Within MACE-MPA-0 (machine-learned potential), OS3Sc2Sr (Cmc21, orthorhombic) is found to have a mean atomic volume of 20 Å³ per atom.
Ge4HfSc (Amm2, orthorhombic) was studied in PET-OMat-S (machine-learned potential), where its mean atomic volume equals 18 Å³ per atom.
Within PET-OMat-S (machine-learned potential), In2S4Te (I4/m, tetragonal) is found to have a mean atomic volume of 28 Å³ per atom.
Within WC, Pb2CdSSe2 (C2) is found to have a mean atomic volume of 26 Å³ per atom.
Within PBEsol, GaNbO4 (I41md, tetragonal) is found to have a mean atomic volume of 11 Å³ per atom. Experiment gives GaNbO4 (C2) a volume of 12.59 Å³/atom (diffraction).
Within PET-MAD-S 1.6 (machine-learned potential), Ta2Nb (P-3m1) is found to have a mean atomic volume of 18 Å³ per atom.
Sc3Te2S2 (C2/m) was studied in PBEsol, where its mean atomic volume equals 23 Å³ per atom.
Within PBEsol, Si2Ti3 (P4/mbm, tetragonal) is found to have a mean atomic volume of 15 Å³ per atom.
Ge2Hf2Ru3SiZr (Amm2, orthorhombic) was studied in r2SCAN+SOC, where its mean atomic volume equals 16 Å³ per atom.
Within PET-OMAD-S (machine-learned potential), LiCa2NSe (C2/m) is found to have a mean atomic volume of 18 Å³ per atom.
Ru2RhCo4 (Cm) was studied in PBEsol, where its mean atomic volume equals 12 Å³ per atom.
Within r²SCAN, GeSe6Sn5 (C2/m, monoclinic) is found to have a mean atomic volume of 26 Å³ per atom.
BeCd2SeTe2 (Imm2, orthorhombic) was studied in r²SCAN, where its mean atomic volume equals 29 Å³ per atom.
Within r2SCAN+SOC, In2La6N (Fm-3m, cubic) is found to have a mean atomic volume of 30 Å³ per atom.
Ir2ZnZr (Fm-3m, cubic) was studied in r²SCAN, where its mean atomic volume equals 16 Å³ per atom.
MoNb2S6Se2W (P1, triclinic) was studied in rev-vdW-DF2, where its mean atomic volume equals 19 Å³ per atom.
Within PBEsol, Ni2Sn (P63/mmc) is found to have a mean atomic volume of 13 Å³ per atom.
PbS4Se2Sn5 (C2, monoclinic) was studied in r²SCAN, where its mean atomic volume equals 26 Å³ per atom.
Within PBEsol, AgPt5Rh3 (Fmm2, orthorhombic) is found to have a mean atomic volume of 15 Å³ per atom.
Co2Fe3Ni3 (P4mm, tetragonal) was studied in SevenNet-l3i5 (machine-learned potential), where its mean atomic volume equals 11 Å³ per atom.
CaO6SeSi (P312, trigonal) was studied in PBEsol, where its mean atomic volume equals 11 Å³ per atom.
Al2Ir3RhW2 (I4mm, tetragonal) was studied in HSE06, where its mean atomic volume equals 14 Å³ per atom.
Within r2SCAN+D3(BJ), Ge2HfZr (Pmc21, orthorhombic) is found to have a mean atomic volume of 18 Å³ per atom.
KNaTa2S6 (Cm) was studied in PBEsol, where its mean atomic volume equals 22 Å³ per atom.
Within HSE06, F8Ni2SrZn (Cmmm, orthorhombic) is found to have a mean atomic volume of 13 Å³ per atom.
Ag4Pt4Sc3Y (Cm, monoclinic) was studied in HSE06, where its mean atomic volume equals 19 Å³ per atom.
Within BEEF-vdW, CuNbTi (P4/nmm, tetragonal) is found to have a mean atomic volume of 16 Å³ per atom.
CoRu3Si5W (P4mm, tetragonal) was studied in r2SCAN+rVV10, where its mean atomic volume equals 12 Å³ per atom.
Zr6Fe7 (R-3m) was studied in PBEsol, where its mean atomic volume equals 15 Å³ per atom.
Within r2SCAN+D3(BJ), SbSe2 (C2/m) is found to have a mean atomic volume of 28 Å³ per atom.
AlB3N2P2 (Cm, monoclinic) was studied in HSE06+D3, where its mean atomic volume equals 12 Å³ per atom.
SeTeTlY (P-6m2, hexagonal) was studied in PBEsol, where its mean atomic volume equals 30 Å³ per atom.